{"formula": "monoclinic Sc₂Y₂Al₃N₇ (scandium yttrium aluminum nitride)", "sg": "#8", "xc": "PET-OMAD-S (machine-learned potential)", "lowest optical phonon frequency at Γ (imaginary shown as negative) [cm-1]": -227.7}
{"formula": "monoclinic Li4 O6 Sb1 V1", "sg": "#15", "xc": "PBE+U", "V/N [A^3/atom]": 9.7}
{"formula": "hexagonal TaMoTe₄ (tantalum molybdenum telluride)", "sg": "#187", "case": "+1.2% biaxial strain in the (0001) plane", "xc": "r2SCAN+rVV10", "density of states within about 0.2 eV of the Fermi energy [states/eV per atom]": 0.497}
{"formula": "orthorhombic O6 Pb2 Sb1 V1", "sg": "#38", "xc": "PBE", "remark": "doubtful", "calculated band gap Eg [eV]": 1.48}
{"formula": "tetragonal Al2 As3 N1 Sc2", "sg": "#139", "xc": "MACE-MPA-0 (machine-learned potential)", "V/N [A^3/atom]": 18.0}
{"formula": "orthorhombic Bi2 Na2 Se1 Te3", "sg": "#44", "xc": "PBE", "V/N [A^3/atom]": 31.9}
{"formula": "trigonal ordered CdS₀.₇₅Se₀.₂₅", "sg": "#156", "case": "-1.5% biaxial strain in the (0001) plane", "xc": "PET-OMat-S (machine-learned potential)", "V/N [A^3/atom]": 26.6}
{"formula": "trigonal Cd3 S2 Se1", "sg": "#156", "case": "-2% biaxial strain in the (0001) plane", "xc": "Stillinger-Weber (force field)", "lowest optical phonon frequency at Γ (imaginary shown as negative) [cm-1]": 70.55}
{"formula": "orthorhombic O9 Te1 W2", "sg": "#65", "xc": "PET-OMAD-S (machine-learned potential)", "remark": "without LO-TO splitting", "top zone-centre optical mode [cm-1]": 952}
{"formula": "cubic intermetallic CuZr", "sg": "#221", "case": "+0.8% uniaxial strain along [110]", "xc": "PBE", "density of states within about 0.2 eV of the Fermi energy [states/eV per atom]": 1.278, "average Fermi velocity [10⁵ m/s]": 3.020, "spin polarization around the Fermi energy [%]": -8.23, "maximum atom-resolved spin moment [μ_B]": 0.170, "strain energy [meV atom⁻¹]": 0.289, "uniaxial stress (tension positive) [GPa]": 0.668}
{"formula": "hexagonal As2 Bi1 Mg3 P1", "sg": "#187", "xc": "PBEsol", "a [angstrom]": 4.644, "c-axis length [angstrom]": 10.92, "calculated density [g/cm3]": 3.769, "average distance from each atom to its closest neighbor [angstrom]": 2.574, "minimum distance from P to its nearest neighbors [angstrom]": 2.652, "maximum first-shell P–neighbour separation r_max [angstrom]": 2.681}
{"formula": "rhombohedral Hg2 S2 Se3 Zn3", "sg": "#160", "xc": "PET-OMat-S (machine-learned potential)", "G_Hill [GPa]": 21.63, "Hill-averaged Young's modulus [GPa]": 57.05, "Poisson's ratio from the Hill-averaged bulk and shear moduli": 0.319, "longitudinal wave speed cL in a polycrystal [km s⁻¹]": 3.686, "transverse sound velocity vt of the polycrystalline aggregate [km s⁻¹]": 1.900, "Debye temperature derived from elastic moduli [K]": 216.9}
{"formula": "cubic Mg₂HfTiO₆ (magnesium hafnium titanium oxide)", "sg": "#225", "xc": "r2SCAN", "remark": "doubtful", "hole effective mass mh* harmonically averaged over directions [mₑ]": 1.468}
{"formula": "trigonal C1 Ge3", "sg": "#156", "xc": "PBE", "density of states within about 0.2 eV of the Fermi energy [states/eV per atom]": 0.093, "G_Hill [GPa]": 54.98, "Hill-averaged Young's modulus [GPa]": 135.6, "elastic stiffness c11 [GPa]": 149.6, "elastic stiffness c12 [GPa]": 50.52, "elastic stiffness c13 [GPa]": 38.65}
{"formula": "monoclinic ZrNbRu₂Si₂ (zirconium niobium ruthenium silicide)", "sg": "#6", "case": "-1% biaxial strain in the (010) plane", "xc": "PBEsol", "density of states within about 0.4 eV of the Fermi energy [states/eV per atom]": 0.587, "strain energy [meV atom⁻¹]": 2.311, "average in-plane normal stress (+ tensile, − compressive) [GPa]": -2.655}
{"formula": "trigonal As1 Cl1 Mn2", "sg": "#156", "xc": "PBEsol", "remark": "not the ground state", "a [angstrom]": 4.066, "c-axis length [angstrom]": 6.497, "calculated density [g/cm3]": 3.932, "average distance from each atom to its closest neighbor [angstrom]": 2.446}
{"formula": "Li2O", "sg": "Fm-3m", "case": "+3.6% biaxial strain in the (110) plane", "xc": "PBEsol", "calculated band gap Eg [eV]": 4.64, "experiment": "unstrained Li2O (Fm-3m): band gap = 8.0 eV (single crystal)"}
{"formula": "tetragonal intermetallic Ag₃Al₅", "sg": "#123", "xc": "PET-OMAD-S (machine-learned potential)", "formation energy per atom [eV/atom]": -0.02}
{"formula": "rhombohedral ordered Sc₀.₅In₀.₅N", "sg": "#166", "case": "+1% biaxial strain in the (0001) plane", "xc": "PBE", "V/N [A^3/atom]": 12.5}
{"formula": "tetragonal NbTe₄ (niobium telluride)", "sg": "#124", "xc": "LDA", "lowest optical phonon frequency at Γ (imaginary shown as negative) [cm-1]": 71.43}
{"formula": "rhombohedral LaBiFe₂O₆ (lanthanum bismuth iron oxide)", "sg": "#146", "case": "+1.6% biaxial strain in the (0001) plane", "xc": "r2SCAN", "magnetization M [Bohr magnetons per atom]": 1.00}
{"formula": "monoclinic CoGe", "case": "-0.8% biaxial strain in the (001) plane", "xc": "PBEsol", "V/N [A^3/atom]": 12.7}
{"formula": "monoclinic Ge1 Si2", "sg": "#8", "case": "+1% uniaxial strain along [010]", "xc": "PBEsol", "calculated minimum vertical band gap [eV]": 0.526}
{"formula": "monoclinic intermetallic Mg₃Co₂Ga₇", "sg": "#15", "xc": "PBE", "a [angstrom]": 9.113, "lattice constant b [angstrom]": 9.475, "c-axis length [angstrom]": 9.381, "conventional unit-cell parameter β [deg]": 93.40, "experiment": "a = 9.087, b = 9.46, c = 9.436 Å (single crystal, single-crystal X-ray diffraction, on the paper's own axes)"}
{"formula": "rhombohedral Al1 C1 Si1 Ta1", "sg": "#160", "xc": "revTPSS", "V/N [A^3/atom]": 13.0}
{"formula": "inverse Heusler Mn₂CoAl", "sg": "#216", "case": "+2.4% biaxial strain in the (001) plane, other dimensions held", "xc": "PBE", "remark": "doubtful", "maximum atom-resolved spin moment [μ_B]": 2.579}
{"formula": "cubic intermetallic CaHoPd₂", "sg": "#225", "xc": "PBEsol", "remark": "not the ground state", "magnetization M [Bohr magnetons per atom]": 0.91}
{"formula": "cubic Cr1 Nb1 O6 Sn1 Sr1", "sg": "#216", "xc": "MACE-MPA-0 (machine-learned potential)", "remark": "not the ground state", "V/N [A^3/atom]": 12.9}
{"formula": "hexagonal ordered PtS₀.₅Se₀.₅", "sg": "#187", "xc": "r2SCAN+rVV10", "density of states within about 0.2 eV of the Fermi energy [states/eV per atom]": 0.513}
{"formula": "monoclinic NbSnS₄ (niobium tin sulfide)", "sg": "#10", "case": "at 1 GPa", "xc": "PBE+D3(BJ)", "calculated band gap Eg [eV]": 0.00}
{"formula": "cubic intermetallic TaMnRuAl", "sg": "#216", "case": "-1.5% biaxial strain in the (001) plane", "xc": "r2SCAN", "density of states within about 0.2 eV of the Fermi energy [states/eV per atom]": 0.698, "average Fermi velocity [10⁵ m/s]": 2.307, "spin polarization around the Fermi energy [%]": -95.27, "maximum atom-resolved spin moment [μ_B]": 1.106}
{"formula": "cubic double perovskite Sr₂ZnWO₆", "case": "at 2 GPa", "xc": "HSE06@PBE", "calculated minimum vertical band gap [eV]": 4.962}